Calculated properties

Cd2GaAsS2 (Cmc21) / r2SCAN+rVV10 / calculated band-gap energy 1.14 eV
tetragonal NaSH (sodium bisulfide) (P4/nmm) / HSE / calculated band-gap energy 3.73 eV
orthorhombic Re<sub>3</sub>CoOs (Pmma) / HSE / calculated band-gap energy 0.00 eV
3R-MoTe2 (R3m) / HSE / calculated band-gap energy 1.24 eV; vs measured: MoTe2 (P63/mmc): band gap 1.0 eV (indirect, bulk)
CsKSn2O3 (R-3m) / r2SCAN+rVV10 / calculated band-gap energy 1.07 eV
monoclinic KSbS<sub>2</sub> (C2/c) / HSE / calculated band-gap energy 2.21 eV; vs measured: band gap 1.67 eV (polycrystal, 300 K, database entry flagged as not calculated)
trigonal SrAlGeO<sub>3</sub>(BO<sub>3</sub>) (P-3) / HSE / calculated band-gap energy 5.66 eV
tetragonal Ir<sub>2</sub>HgZnIn<sub>4</sub> (P4<sub>2</sub>/m) / HSE / calculated band-gap energy 0.30 eV
rhombohedral Pb<sub>4</sub>Te<sub>2</sub>SeS (R-3m) / HSE / calculated band-gap energy 0.94 eV
triclinic Mg<sub>5</sub>Al<sub>6</sub>O<sub>14</sub> (P-1) / DD-RSH-CAM / calculated band-gap energy 8.77 eV
orthorhombic Zr(CN<sub>2</sub>)<sub>2</sub> (Pbcn) / DD-r2SCANH with spin-orbit coupling / calculated band-gap energy 4.43 eV
tetragonal Sr<sub>2</sub>Cu<sub>7</sub>O<sub>9</sub> (P4<sub>2</sub>/mmc) / HSE / calculated band-gap energy 2.09 eV
monoclinic Zn<sub>3</sub>Te<sub>2</sub>Se (Cc) / HSE / calculated band-gap energy 2.23 eV
hexagonal LiGeBO<sub>3</sub> (P6<sub>3</sub>) / HSE / calculated band-gap energy 5.03 eV
tetragonal MgZnGe<sub>2</sub>As<sub>4</sub> (I-4) / HSE / calculated band-gap energy 1.15 eV
trigonal Mg<sub>3</sub>AsP (P3m1) / HSE / calculated band-gap energy 1.70 eV
triclinic Sr<sub>3</sub>Ti<sub>2</sub>Si(BO<sub>3</sub>)<sub>6</sub> (P-1) / DD-RSH-CAM with spin-orbit coupling / calculated band-gap energy 7.17 eV
rhombohedral Cs<sub>2</sub>Pd<sub>3</sub>PtSe<sub>6</sub> (R-3m) / HSE / calculated band-gap energy 1.98 eV
tetragonal BeGe<sub>2</sub>Si<sub>3</sub>As<sub>2</sub> (P-4m2) / HSE / calculated band-gap energy 1.21 eV
triclinic ZnGa<sub>4</sub>Sb<sub>4</sub>Te (P1) / HSE / calculated band-gap energy 1.03 eV
orthorhombic NaTlAl<sub>2</sub>(CN<sub>2</sub>)<sub>4</sub> (P2<sub>1</sub>2<sub>1</sub>2) / HSE / calculated band-gap energy 4.20 eV
trigonal ZnGa<sub>2</sub>ON<sub>2</sub> (P3m1) / HSE / calculated band-gap energy 2.13 eV
Be3WN4 (P-43m) / r²SCAN / calculated band-gap energy 3.60 eV
TlSe-type In<sub>0.5</sub>Ga<sub>0.5</sub>Se / HSE / calculated band-gap energy 0.11 eV